Simulation summary

Compound & Space group & Case & observed & Functional & Remark & Result \\
\hline
Cu5In3 & P-6m2 & - & - & DFT-PBE & - & formation energy 0.07 eV/atom \\
YRe2SiC & Cmcm & +0.75% uniaxial strain along [100] & - & DFT-PBEsol & - & longest distance from C to its first shell of neighbours 1.930 Å; mean transverse strain -0.231 % \\
GeSn5 & P3m1 & - & - & LAK & - & density of states within about 0.2 eV of the Fermi level 0.038 states/eV per atom \\
GeF2 & Pnma & +1.5% biaxial strain in the (001) plane & - & DFT (LDA) & - & calculated band gap 3.95 eV \\
TiNiSi2 & Pmn2_1 & - & - & CHGNet 0.3.0 (machine-learned potential) & doubtful: it relaxed to a cell whose proportions differ from the given one's by over 8% & volume 13.2 Å³/atom \\
HfSi2O6 & C222 & +2.4% shear strain between [100] and [001] & - & DFT-PBEsol & - & energy relative to the unstrained cell 0.471 meV/atom; shear stress 0.375 GPa \\
tetragonal MoO2 & - & -2% uniaxial strain along [110] & - & DFT-PBE & - & mean transverse strain 0.350 % \\
NiAuSn8 & C222 & - & - & DFT-PBE & doubtful: it includes the strain energy of another functional's geometry & formation energy -0.07 eV/atom \\
MoCo2Ni & Pmm2 & - & - & DFT-PBE & - & density 9.479 g/cm³; mean distance to the nearest neighbour 2.463 Å; lattice constant a 2.586 Å; lattice constant b 3.618 Å; lattice constant c 5.102 Å; mean distance from the Mo site to its 12 nearest neighbours 2.588 Å \\
CdZnSeTe & Pmm2 & -2.4% biaxial strain in the (100) plane & - & DFT-PBE & - & longest distance from Zn to its first shell of neighbours 2.627 Å; strain normal to the (100) plane 2.124 % \\
Lu2AuAlSe5 & P3m1 & - & - & rev-vdW-DF2 & - & density 7.529 g/cm³; mean distance to the nearest neighbour 2.687 Å; lattice constant a 3.964 Å; lattice constant c 15.71 Å; mean distance from the Lu site to its 6 nearest neighbours 2.816 Å \\
TiPdAgAl & F-43m & - & - & DFT-PBEsol & - & volume 15.3 Å³/atom \\
Al4PBi2Sb & P3m1 & - & - & SevenNet-0 (machine-learned potential) & - & shear modulus (Hill average) 16.13 GPa; Young's modulus (Hill average) 43.40 GPa; elastic constant C11 63.08 GPa; elastic constant C12 34.09 GPa; elastic constant C13 36.61 GPa; elastic constant C33 83.72 GPa \\
Ta6GeSi & Pm-3 & +1% biaxial strain in the (110) plane & - & DFT-PBEsol & - & density of states within about 0.2 eV of the Fermi level 1.033 states/eV per atom; energy relative to the unstrained cell 2.747 meV/atom; mean in-plane stress, positive in tension 2.865 GPa \\
CuInO2 & P-6m2 & - & CuInO2 (R-3m): volume = 13.60 Å³/atom (diffraction) & DFT-PBEsol & - & volume 13.2 Å³/atom \\
MnTiP2 & P-3m1 & - & - & DFT-r2SCAN & - & density of states within about 0.2 eV of the Fermi level 0.519 states/eV per atom; mean Fermi velocity 4.206 10⁵ m/s; spin polarisation near the Fermi level -6.71 %; largest spin moment on one atom 3.102 μB \\
SrPbTi2O6 & I-42m & - & - & DFT-PBE & - & calculated smallest direct gap 1.929 eV \\
TaWMo2S8 & Pmm2 & - & - & GFN1-xTB (tight binding) & - & bulk modulus 59 GPa \\
TaAl2 & Cmmm & - & - & LAK & - & density of states within about 0.2 eV of the Fermi level 0.410 states/eV per atom \\
Na2NiO2 & Immm & - & - & DFT-PBE & - & formation energy -1.18 eV/atom \\
SnGe3Si8 & P3m1 & -2% uniaxial strain along [0001] & - & DFT (LDA) & doubtful: the gap is so narrow that the bands may be crossed or inverted & calculated smallest direct gap 0.170 eV \\
Cu3NbSe3S & R3m & - & - & PET-OMat-S (machine-learned potential) & - & shear modulus (Hill average) 22.88 GPa; Young's modulus (Hill average) 56.62 GPa; elastic constant C11 66.13 GPa; elastic constant C12 20.00 GPa; elastic constant C13 23.30 GPa; elastic constant C33 58.17 GPa \\
MgCdGa2Al2O8 & Imm2 & +1% uniaxial strain along [100] & - & DFT-r2SCAN & - & lattice constant a 5.916 Å; lattice constant b 5.980 Å; lattice constant c 8.340 Å; density 5.156 g/cm³; mean distance to the nearest neighbour 1.952 Å; shortest distance from O to its first shell of neighbours 1.899 Å \\
CoNiGeSi & P2_1 & -1.2% uniaxial strain along [100] & - & DFT (LDA) & - & density of states within about 0.2 eV of the Fermi level 0.479 states/eV per atom \\
Zn2Cl3Br & P3m1 & - & - & DFT (LDA) & - & elastic constant C13 16.20 GPa; elastic constant C33 39.20 GPa; elastic constant C44 9.98 GPa \\
AuAg2Bi2 & Cmce & at 0.5 GPa & - & DFT-r2SCAN & - & density of states within about 0.2 eV of the Fermi level 0.414 states/eV per atom \\
BaCaSn2O6 & Imm2 & - & - & MACE-MPA-0 (machine-learned potential) & - & lowest optical phonon at the zone centre (negative if imaginary) -87.02 cm⁻¹ \\
InAlGa2O6 & R3 & - & - & DFT-PBE & - & calculated smallest direct gap 2.572 eV \\
Ru2GeSi & Fm-3m & - & - & SevenNet-l3i5 (machine-learned potential) & - & shear modulus (Hill average) 31.00 GPa; Young's modulus (Hill average) 89.29 GPa; elastic constant C11 316.4 GPa; elastic constant C12 213.9 GPa; elastic constant C44 21.88 GPa; Poisson's ratio (Hill average) 0.440 \\
Pt2Si & Pnnm & - & - & DFT-PBEsol & - & density of states within about 0.4 eV of the Fermi level 0.404 states/eV per atom \\
Fe2Au3Ni3 & P-4m2 & - & - & MACE-MPA-0 (machine-learned potential) & - & lowest optical phonon at the zone centre (negative if imaginary) 66.31 cm⁻¹ \\
MoReS2Te2 & P-6m2 & - & - & PBE+D3(BJ) & - & density of states within about 0.2 eV of the Fermi level 0.427 states/eV per atom \\